Cd2 Mg1 Se1 Te2 (#156), neutral vacant tellurium site (next to 4 Cd), supercell size: 24 atoms / HSE06@PBE / calculated widest gap near the Fermi level 1.691 eV / calculated gap between filled and empty levels 1.691 eV
ordered SrZr0.2Ti0.8O3 (#166) / PBE+U / calculated widest gap near the Fermi level 2.328 eV / calculated gap between filled and empty levels 2.328 eV; vs expt.: SrZr0.2Ti0.8O3 (alloy, Pm-3m): band gap = 3.19 eV (nanostructure, UV-visible absorption onset)
Sc2InN3 (Immm), neutral Sc-on-In antisite, 30-atom cell / rSCAN / calculated widest gap near the Fermi level 1.431 eV / calculated gap between filled and empty levels 1.431 eV
CaCl2 (calcium dichloride) (#225) / PBE0@PBE / calculated widest gap near the Fermi level 7.219 eV / calculated gap between filled and empty levels 7.219 eV; vs expt.: CaCl2 (Pnnm): band gap = 10.5 eV (single crystal, XPS and quantum yield)
S4 Sn1 Zr1 (#7) / HSE06@PBE / calculated widest gap near the Fermi level 1.144 eV / calculated gap between filled and empty levels 1.144 eV
3C-carborundum, arsenic-on-carbon substitution, 1 in every 27 substituted / DFT (LDA) / calculated widest gap near the Fermi level 1.099 eV / calculated gap between filled and empty levels 0.000 eV; vs expt.: undoped SiC (3C, F-43m): band gap = 2.2 eV (bulk)
ordered In0.5Al0.5Sb (#160), neutral antimony antisite on the aluminum site, supercell size: 28 atoms / DFT-PBE / calculated widest gap near the Fermi level 0.266 eV / calculated gap between filled and empty levels 0.266 eV
SnGe2SeTe2 (P3m1) / TASK / calculated widest gap near the Fermi level 0.893 eV / calculated gap between filled and empty levels 0.893 eV
fluorite cadmium(II) fluoride (#225), neutral vacant cadmium site, supercell size: 24 atoms / DFT-PBE / calculated widest gap near the Fermi level 3.341 eV / calculated gap between filled and empty levels 0.000 eV; vs expt.: undoped CdF2 (cubic fluorite, Fm-3m): band gap = 8.0 eV
MgSnO2 (P21/m) / HSE06@PBE / calculated widest gap near the Fermi level 2.982 eV / calculated gap between filled and empty levels 2.982 eV
Ca1 Cd1 H4 O4, neutral vacant hydrogen site (site 1 of 2) in a sheet, supercell size: 20 atoms / HSE06@PBE (remark: doubtful) / calculated widest gap near the Fermi level 2.339 eV
gray selenium (Se) / PBE+D2 / calculated widest gap near the Fermi level 0.451 eV / calculated gap between filled and empty levels 0.451 eV; vs expt.: band gap = 1.74 eV
ordered W0.5Mo0.5SSe (#187), neutral tungsten antisite on the selenium site, supercell size: 24 atoms / hybrid DFT (HSE06) / calculated widest gap near the Fermi level 0.702 eV / calculated gap between filled and empty levels 0.000 eV; vs expt.: W0.5Mo0.5SSe (alloy, P63/mmc): optical gap = 1.74 eV (nanostructure, UV-Vis absorbance)
ordered K0.2Na0.8Cl (#71), neutral vacant sodium site (site 1 of 2), supercell size: 30 atoms / PBE0 / calculated widest gap near the Fermi level 6.336 eV / calculated gap between filled and empty levels 0.000 eV / net spin moment of the cell 1 μB / largest spin moment on one atom 0.129 μB
GaAl3O6 (R3), N substituting for O (site 1 of 2), 1 in 24 / DFT-PBEsol / calculated widest gap near the Fermi level 3.316 eV / calculated gap between filled and empty levels 0.785 eV; vs expt.: GaAl3O6 (alloy, R-3c): band gap = 7.88 eV (film, XPS energy-loss onset)
Cd1 Hg1 Te6 Zn4 (#156) / PBE0@PBE / calculated widest gap near the Fermi level 1.657 eV / calculated gap between filled and empty levels 1.657 eV
Cd5 S1 Se6 Zn2 (#160), lithium-on-cadmium substitution (site 5 of 5), 20% Li-doped / B3LYP (remark: doubtful: the moment doesn't fit the electron count, so bands are partly filled on this k-mesh) / calculated widest gap near the Fermi level 0.873 eV / calculated gap between filled and empty levels 0.000 eV / net spin moment of the cell 0.625 μB / largest spin moment on one atom 0.335 μB
calcite-type ferric borate (#167), zinc-on-iron substitution, 1 in every 8 substituted / PBEsol+U / calculated widest gap near the Fermi level 2.017 eV / calculated gap between filled and empty levels 0.000 eV
AgTlTe (Pnma) / HSE06@PBE / calculated widest gap near the Fermi level 1.100 eV / calculated gap between filled and empty levels 1.100 eV
ordered Hf0.25Zr0.5Ti0.25O2 (#21), nitrogen-on-oxygen substitution (next to 1 Hf and 2 Zr), 4.17% N-doped / DFT (r2SCAN) / calculated widest gap near the Fermi level 1.590 eV / calculated gap between filled and empty levels 1.416 eV
rhombohedral germanium monotelluride, -1.5% biaxial strain in the (0001) plane / DFT-PBE / calculated widest gap near the Fermi level 0.297 eV / calculated gap between filled and empty levels 0.297 eV; vs expt.: unstrained GeTe (R3m): optical gap = 0.5 eV
sphalerite zinc telluride, neutral vacant tellurium site, supercell size: 32 atoms / HSE06@PBE / calculated widest gap near the Fermi level 2.317 eV / calculated gap between filled and empty levels 2.317 eV; vs expt.: undoped ZnTe (F-43m): band gap = 2.3 eV (300 K)
Al2 As1 In1 P2 (#156), tin-on-indium substitution, 1 in every 4 substituted / hybrid DFT (HSE06) / calculated widest gap near the Fermi level 1.810 eV / calculated gap between filled and empty levels 0.000 eV
MgZn2O3 (Cmc21), N substituting for O (site 2 of 3), 16.7% N / hybrid DFT (HSE06) (remark: doubtful) / calculated widest gap near the Fermi level 1.953 eV / net spin moment of the cell 0.499 μB / largest spin moment on one atom 0.286 μB; vs expt.: MgZn2O3 (alloy, P63mc): band gap = 3.99 eV (film, optical transmission)